| Formula | Symmetry | System | Functional | Remark | Result | lab value |
|---|---|---|---|---|---|---|
| cubic NiAlPb | F-43m | - | WC | - | calculated VBM–CBM gap 0.0 eV | - |
| orthorhombic iron palladium | Pmma | - | PBEsol | - | total magnetic moment per atom 1.6 μB/atom | Fe0.5Pd0.5 (alloy, Fm-3m): saturation moment per atom 1.604 μB |
| rhombohedral La2GeCl2 | R-3m | biaxially strained by +2.4% in the (0001) plane, cell otherwise fixed | rev-vdW-DF2 | - | directional harmonic mean hole mass ⟨1/mh*⟩⁻¹ 0.835 m_e; elastic strain energy 9.783 meV per atom; average in-plane stress (σxx + σyy)/2 (tensile > 0) 2.186 GPa | - |
| rhombohedral UCo3 | R-3m | biaxially strained by +4.5% in the (0001) plane, cell otherwise fixed | PBEsol | doubtful | ⟨dNN⟩ 2.522 angstrom; shortest U–neighbor distance in the first coordination shell 2.791 angstrom; largest U–ligand distance in the first coordination shell 3.288 angstrom | - |